DFT results

monoclinic Al1 In1 Sb2 (space group Cm), +2% uniaxial strain along [001], other dimensions held by DFT-PBE => directionally averaged hole effective mass (harmonic mean) 0.080 m0
rock-salt tantalum carbide (space group Fm3̄m) by AM05 => volume per atom 11 Å3/atom [measured: volume 11.04 Å³/atom (diffraction)]